Computed values

r2SCAN run on Ru (ruthenium) in Fm3̄m, no. 225 (remark: doubtful) finished: energy relative to the hcp structure = 132.9 meV/atom
PET-OMat-S (machine-learned potential) run on Sn2PbSi5 in Cmm2 finished: volume = 26.2 Å³/atom
rev-vdW-DF2 run on ScGe₂SbSe₅ in P3m1, no. 156, -3% strain applied along the [11̄00] axis finished: computed smallest direct gap = 0.648 eV
SevenNet-0 (machine-learned potential) run on ordered CdS₀.₅Se₀.₅ in P6̄m2, no. 187, -1.2% equibiaxial strain in (0001) finished: energy relative to the unstrained cell = 2.069 meV/atom, mean in-plane stress, positive in tension = -1.239 GPa
PBE run on GaYN₂ in P4̄m2, no. 115, uniaxial [001] strain of +1.5%, laterally clamped finished: mean distance to the nearest neighbour = 2.102 Å, shortest distance from Ga to its first shell of neighbours = 2.055 Å, longest distance from Ga to its first shell of neighbours = 2.055 Å
rev-vdW-DF2 run on Sn₂NaAs₂ in R3̄m, no. 166 finished: energy of formation = -0.26 eV/atom
LDA run on MoWO5 in Amm2 finished: energy of formation = -2.42 eV/atom
PBEsol run on CdBe4S5 in R3m finished: volume = 16.0 Å³/atom
PET-OMat-S (machine-learned potential) run on ordered CdS₀.₅Te₀.₅ in P3m1, no. 156, +2% equibiaxial strain in (0001) finished: energy relative to the unstrained cell = 5.335 meV/atom, mean in-plane stress, positive in tension = 1.355 GPa
PBE run on macedonite (lead titanate) (remark: doubtful: it relaxed to a cell whose proportions differ from the given one's by over 8%) finished: volume = 14.0 Å³/atom; vs experiment: volume = 12.63 Å³/atom (diffraction)
r2SCAN run on Zn2MgWO6 in I4/m finished: energy of formation = -1.92 eV/atom
PBEsol run on CoPtSi2 in Pm, at 6 GPa finished: lattice constant a = 5.211 Å, lattice constant b = 3.360 Å, lattice constant c = 11.65 Å, density = 10.10 g/cm³, mean distance to the nearest neighbour = 2.287 Å, shortest distance from Pt to its first shell of neighbours = 2.376 Å